Calculated properties

BaCdCl4 (P4/nbm) was studied in an estimate of Ce³⁺'s light (r²SCAN+U ΔSCF and a learned potential's force constants, scaled to measurement), where its predicted energy of the 5d–4f luminescence of Ce³⁺ equals 3.64 eV.
Sr3AlO4F (I4/mcm) (site: Sr2) was studied in an estimate of Ce³⁺'s light (PBEsol ΔSCF and a learned potential's force constants, scaled to measurement), where its predicted energy of the 5d–4f luminescence of Ce³⁺ equals 3.13 eV.
Within an estimate of Ce³⁺'s light (r²SCAN+U ΔSCF and a learned potential's force constants, scaled to measurement), Ba2ZnF6 (I4/mmm) is found to have a predicted energy of the 5d–4f luminescence of Ce³⁺ of 3.58 eV.
Within an estimate of Ce³⁺'s light (r²SCAN+U ΔSCF and a learned potential's force constants, scaled to measurement), SrSiTeO6 (P312) is found to have a predicted energy of the 5d–4f luminescence of Ce³⁺ of 3.60 eV.
Within an estimate of Ce³⁺'s light (r²SCAN+U ΔSCF and a learned potential's force constants, scaled to measurement), ordered Ba0.5Ca0.5I2 (P2/c) is found to have a predicted energy of the 5d–4f luminescence of Ce³⁺ of 3.09 eV.
YZrF7 (P2_1) was studied in an estimate of Ce³⁺'s light (PBEsol ΔSCF and a learned potential's force constants, scaled to measurement) (remark: in a strongly distorted host), where its predicted energy of the 5d–4f luminescence of Ce³⁺ equals 3.90 eV.
Within an estimate of Ce³⁺'s light (PBEsol ΔSCF and a learned potential's force constants, scaled to measurement), Gd(OH)2Cl (P2_1/m) is found to have a predicted energy of the 5d–4f luminescence of Ce³⁺ of 3.21 eV.
Within an estimate of Ce³⁺'s light (r²SCAN+U ΔSCF and a learned potential's force constants, scaled to measurement), Sr5B4TeO14 (P4/mnc) is found to have a predicted energy of the 5d–4f luminescence of Ce³⁺ of 2.57 eV.